Calculated properties

Crystal; Symmetry; System; Theory; Remark; Result; lab value
body-centered tetragonal tin; I4/mmm, tetragonal; -; DFT (PBE); -; "volumetric mass density 7.075 g/cm^3; average nearest-neighbour interatomic distance 3.333 angstrom; unit-cell parameter a 4.067 angstrom; c lattice constant 3.369 angstrom; smallest separation between any tin atom and another atom 3.333 angstrom"; "a = 3.182, c = 5.831 Å (diffraction); Sn (white tin, I41/amd): density = 7.3 g/cm³ (293 K)"
TiZrN2; P-6m2, hexagonal; +0.75% (0001) biaxial strain; DFT-LDA; -; V/N 10.4 Å^3/atom; -
GaIn2BAs4; I-4, tetragonal; -1% (100) biaxial strain; AM05; -; CBM effective mass 0.05 m_0; -
Ga3NAs2; P3m1, trigonal; -; AM05; -; V/N 19.2 Å^3/atom; -
AlTlNi6N2; P4/mmm, tetragonal; +2.25% biaxial (001) strain at constant perpendicular cell length; DFT (PBEsol); -; "average nearest-neighbour interatomic distance 2.068 angstrom; min. Al–1NN distance 2.591 angstrom; distance from Al to its farthest first-shell neighbor 2.735 angstrom"; -
Cs2PbSnCl6; P4/mmm; +2.25% shear strain between [110] and [001]; vdW-DF-cx; -; calculated band gap 1.39 eV; -
Hf2YLaO7; Imma, orthorhombic; +1% (100) biaxial strain; DFT (PBEsol); -; "directional harmonic mean hole mass ⟨1/mh*⟩⁻¹ 0.729 m_0; strain energy 2.671 meV per atom; avg. in-plane stress (+ = tension) 3.387 GPa"; -
CrSr2N3; P-1, triclinic; -; HSEsol; -; calculated lowest direct band-gap energy E_dir 2.021 eV; -
CuNi; Pm-3m, cubic; -; DFT (PBEsol); -; heat of formation 0.09 eV atom⁻¹; -
MgZnO2; Pm; +1% biaxial strain in the (001) plane, other dimensions held; DFT (PBE); -; "average nearest-neighbour interatomic distance 2.144 angstrom; min. O–1NN distance 2.125 angstrom; distance from O to its farthest first-shell neighbor 2.196 angstrom"; -
face-centered cubic cobalt; -; -; r2SCAN meta-GGA; -; V/N 10.9 Å^3/atom; volume = 11.13 Å³/atom (291 K, diffraction)
NiCo3Si8; Pm-3m, cubic; +1% [110] uniaxial strain; r2SCAN meta-GGA; -; "volumetric mass density 5.051 g/cm^3; average nearest-neighbour interatomic distance 2.300 angstrom; min. Co–1NN distance 2.297 angstrom; distance from Co to its farthest first-shell neighbor 2.305 angstrom; avg. transverse strain εT -0.323 %"; -
BiCuLi2; Fm-3m, cubic; -; RPBE; -; "average DOS within approximately ±0.2 eV of the Fermi level 0.364 states/eV per atom; Fermi-surface average of vF 6.733 10⁵ m/s"; -
Hf2Mo2C3N; R3m; -; LAK; doubtful: it includes the strain energy of another functional's geometry; heat of formation -0.62 eV atom⁻¹; -
ZrHfO3Se; Pmm2, orthorhombic; -; vdW-DF-C09; -; CBM effective mass 0.48 m_0; -
In3Cu5O4; Pm; at 2 GPa; DFT (PBEsol); -; "distance from O to its farthest first-shell neighbor 1.934 angstrom; relative volume variation -4.695 %"; -